Computed values

At the GW (G₀W₀@r²SCAN) level, C14H4O12 in P-1, #2 shows a theoretical band gap E_g of 4.67 eV. At the r²SCAN level, Mo4GaC2P in P-6m2, #187 shows a theoretical density of 8.068 g/cm3, a ⟨d_NN⟩ of 2.253 Å, an a-axis lattice constant of 3.154 Å, a lattice constant c of 12.15 Å and an average of the 6 shortest interatomic distances from the Ga site of 2.801 Å. At the HSE06 level, Ir8Ni in I4/mmm, #139 (-1.5% uniaxial strain along [100]) shows a theoretical band gap E_g of 0.00 eV. According to rigid-ion Morse (force field), calcium titanate-type MgAl2O4 has a bulk elastic modulus of 233 GPa. In the lab, it shows a bulk modulus of 204 GPa (powder, X-ray diffraction in a helium-loaded diamond anvil cell). At the HSE06 level, CdTiO3 in P-1, #2 (on the lattice of CuTiO3) shows a theoretical direct band gap of 4.556 eV. Experimentally, unstrained CdTiO3 (Pnma) has a band gap of 2.8 eV (powder, diffuse reflectance). According to GAM, Ba3MoN3 in Cmcm, #63 has a mean atomic volume of 23.7 Å³ per atom. According to r²SCAN, TiPdSi in P63mc, #186 has a transverse elastic wave velocity in the polycrystal of 3.236 km/s and a Debye temperature from elastic constants of 434.9 K. According to r²SCAN+rVV10, PtZrSe3Te in Pm, #6 (+1.5% uniaxial strain along [001]) has a theoretical band gap E_g of 0.00 eV. At the HSE06 level, Hf3Ti3CoSeS in P-6, #174 (+1.6% biaxial strain in the (0001) plane) shows a DOS within ~0.2 eV of E_F of 0.416 states/eV per atom, a strain energy E_s of 6.430 meV per atom and a mean in-plane normal stress in the tension-positive convention of 3.837 GPa. According to HSE06, Mg2TlAl2 in P2/m, #10 has a mean atomic volume of 21.0 Å³ per atom. At the GAM level, NiPt2Ge2 in P4/mbm, #127 (at 5 GPa) (remark: doubtful: it relaxed to a cell whose proportions differ from the given one's by over 8%) shows a mean atomic volume of 14.4 Å³ per atom. At the r²SCAN level, ordered PbS0.625Se0.375 in Cm, #8 (Cm order with 50% unlike pairs) shows an E_f of -0.67 eV atom⁻¹. According to LDA, Ba2SrCdTe4 in Imma, #74 (Imma order with 62% unlike pairs) has a CBM effective mass of 0.12 mₑ. At the HSE06 level, SrTa4O11 in P6322, #182 shows an a-axis lattice constant of 6.255 Å, a lattice constant c of 12.34 Å, a theoretical density of 7.842 g/cm3, a ⟨d_NN⟩ of 2.009 Å, a d_min(O–first shell) of 1.954 Å and a longest O bond length in the first coordination shell of 2.059 Å. Experiment gives it a = 6.254, c = 12.332 Å (295 K, diffraction). According to HSE06, Mg2SnS4 in I-42m, #121 (+3.6% biaxial strain in the (100) plane) has a lattice constant c of 10.89 Å, a theoretical density of 2.680 g/cm3, a ⟨d_NN⟩ of 2.420 Å, a d_min(S–first shell) of 2.400 Å, a longest S bond length in the first coordination shell of 2.472 Å and an ε_zz (z normal to the (100) plane) of -4.607 %. When unstrained Mg2SnS4 (orthorhombic, Pnma) is measured, the density is 3.237 g/cm³ (single crystal, calculated from X-ray cell). According to r²SCAN, Ca3RhCu in P21/m, #11 (+1.6% biaxial strain in the (100) plane) has a longest Cu bond length in the first coordination shell of 2.348 Å and an ε_zz (z normal to the (100) plane) of -1.654 %. According to r²SCAN, ZnZrPd2 in P63/mmc (on the lattice of MgZrPd2) has a bulk elastic modulus of 117 GPa. According to GGA-PBEsol, Fe3PtNi4 in C2/m (-4.5% biaxial strain in the (010) plane) has a net spin moment of 1.37 μB per atom. At the PET-OMat-S (machine-learned potential) level, AgCuInGaSe4 in I-4 (+2% biaxial strain in the (100) plane) shows a mean atomic volume of 25.9 Å³ per atom. At the HSE06 level, NbMoSi2C4 in P3m1, #156 shows a DOS within ~0.2 eV of E_F of 0.322 states/eV per atom. According to r²SCAN, CsPo in Pbam, #55 has a hole effective mass (harmonic mean over directions) of 0.570 mₑ. At the AM05 level, Hf2Zr2RuRh3 in Cm, #8 (remark: doubtful: it includes the strain energy of another functional's geometry) shows an E_f of -0.76 eV atom⁻¹. At the GGA-PBEsol level, chalcopyrite LiInTe2 in I-42d, #122 (remark: without LO-TO splitting) shows a highest-frequency Γ mode without LO–TO splitting of 328 cm⁻¹. At the r²SCAN+rVV10 level, Ta2GaCl6 in C2/m, #12 (-0.5% biaxial strain in the (001) plane) shows an a-axis lattice constant of 12.70 Å, a unit cell dimension b of 3.304 Å, a lattice constant c of 10.58 Å, a theoretical density of 5.187 g/cm3, a ⟨d_NN⟩ of 2.553 Å and a d_min(Cl–first shell) of 2.487 Å.